Simulation summary

NbMoSe₃Te (P3m1) by rVV10 => cell volume per atom 23.3 Å3/atom
Ni₂Si (Fm-3m) by r2SCAN => enthalpy of formation -0.38 eV per atom; vs expt.: Ni2Si (orthorhombic, Pnma): formation enthalpy -34.1 kcal/mol (298 K)
Ga₃AlPBi₃ (Pmm2) by WC => DOS near EF (about ±0.4 eV) 0.085 states/eV per atom
Li6S2Se (I4/mmm), +0.75% biaxial strain in the (001) plane by MN12-SX => calculated min. direct gap 4.209 eV
SnPbSi₂O₈ (C2/m) by HSE06 => calculated min. direct gap 2.759 eV
Cu₂O (Cmcm) by HSE06 => cell volume per atom 14.1 Å3/atom; vs expt.: Cu2O (Pn-3m): volume 12.97 Å³/atom (diffraction)
TiMoGeC₃ (P3m1), under biaxial strain of -0.8% in the (0001) plane by LAK => DOS near EF (about ±0.4 eV) 0.157 states/eV per atom
Hf₂GaSb₃ (P-4m2), at p = 3 GPa by HSE06 => lowest ω_opt(Γ) (< 0 if imaginary) 82.57 1/cm
ordered AgInS₀.₅Se₁.₅ (C2) by HSE06 => average distance from In to its 4 nearest neighbors 2.573 Å
PdPtNi₂GeSi (P4mm) by rVV10 => DOS near EF (about ±0.2 eV) 0.207 states/eV per atom
ordered Sr₀.₅Ca₀.₅Mg₂ZnSn (Amm2) by LDA => calculated VBM–CBM gap 0.00 eV
BaPdO3 (P6322) by PBEsol => cell volume per atom 16.6 Å3/atom
NbN (Pm-3m) by PBEsol+DMFT => largest lasting magnetic moment of any d shell in the paramagnetic regime 0.139 μ_B, maximum short-time (τ = 0) d-shell moment 1.619 μ_B, mass enhancement m*/m 1.109
CdYAuGa (F-43m) by r2SCAN => cell volume per atom 20.5 Å3/atom
Ba₂CaSe₃ (P-3m1) by N12 => C13 28.73 GPa, C33 67.97 GPa, C44 30.45 GPa, Poisson's ratio νH in the Hill approximation 0.257, longitudinal wave velocity of the polycrystalline aggregate 3.892 km s⁻¹, aggregate shear-wave velocity VS 2.227 km s⁻¹
ordered CdS₀.₅Se₀.₅ (I-42d) by r2SCAN => enthalpy of formation -0.79 eV per atom
MnFeB₂ (Amm2), under biaxial strain of +1.5% in the (001) plane by AM05 => magnetization M 0.76 μB per atom; vs expt.: unstrained MnFeB2 (alloy, Pnma): saturation moment per atom 0.6816 μB (magnetometry)
hcp Co by PBEsol+DMFT => largest lasting magnetic moment of any d shell in the paramagnetic regime 0.639 μ_B, maximum short-time (τ = 0) d-shell moment 1.583 μ_B, mass enhancement m*/m 2.009
TiNbCo₂NiAl (C2/m) by LDA (remark: doubtful: it includes the strain energy of another functional's geometry) => mixing energy relative to Ti₂Co₂NiAl and Nb₂Co₂NiAl in the Cmmm structure 26.94 meV atom⁻¹
Lu3O4Br (P4/mmm) by r2SCAN (remark: doubtful) => hole conductivity effective mass (directional harmonic mean) 1.184 m_e
PdZn₅ (P-62m) by PBEsol => (ρλ)_c 8.133 10⁻¹⁶ Ω m²
Ge2As2Te5 (P-3m1), -2.4% biaxial strain in the (10-10) plane by r²SCAN+rVV10 => c lattice constant 16.45 Å, volumetric mass density 6.496 g/cm³, average nearest-neighbour interatomic distance 2.859 Å, minimum distance from Ge to its nearest neighbors 2.898 Å, distance from Ge to its farthest first-shell neighbor 2.944 Å, εzz (z normal to the (10-10) plane) 1.407 %; vs expt.: unstrained Ge2As2Te5 (trigonal, P-3m1): a = 4.084, c = 17.01 Å, density 6.3 g/cm³ (X-ray density)
HfS₃ (P2₁/m) by TASK => calculated min. direct gap 1.957 eV; vs expt.: HfS3 (monoclinic ZrSe3-type, P21/m): smallest direct gap 2.3 eV (nanostructure, UV-vis-NIR absorption)
BaAg₂Sn₃ (P6/mmm) by PBEsol (remark: without LO-TO splitting) => highest Γ-point phonon frequency 161 1/cm
Ge₃C (R-3m) by r2SCAN => C33 245.7 GPa, C44 63.35 GPa, Poisson's ratio νH in the Hill approximation 0.228, Vickers hardness HV from an empirical formula 9.819 GPa, longitudinal wave velocity of the polycrystalline aggregate 5.776 km s⁻¹, aggregate shear-wave velocity VS 3.431 km s⁻¹
Ca₃NiAl₃Si₂ (P-62m) by PBEsol => C44 72.81 GPa, Poisson's ratio νH in the Hill approximation 0.206, longitudinal wave velocity of the polycrystalline aggregate 6.891 km s⁻¹, aggregate shear-wave velocity VS 4.192 km s⁻¹, Debye temperature from elastic constants 516.2 K
1T-VSe2 (P-3m1), -1% uniaxial strain along [0001] by HSE06+D3(BJ) => lowest ω_opt(Γ) (< 0 if imaginary) 155.3 1/cm
ordered Mg₀.₈Zn₀.₂O (I4/mmm) by r2SCAN => cell volume per atom 9.3 Å3/atom
GaSiO₃ (P-31m), +1.5% shear deformation between [0001] and [11-20] by DSH => calculated VBM–CBM gap 6.99 eV
Sr2Fe2MnCoSi4 (C222) by PBEsol => average distance from Mn to its 4 nearest neighbors 2.289 Å
ordered Cd₀.₄Zn₀.₆Te (I-4m2) by SOGGA => enthalpy of formation -0.33 eV per atom
L12 TiPt₃ (Pm-3m) by r2SCAN => cell volume per atom 15.1 Å3/atom; vs expt.: volume 14.80 Å³/atom (diffraction)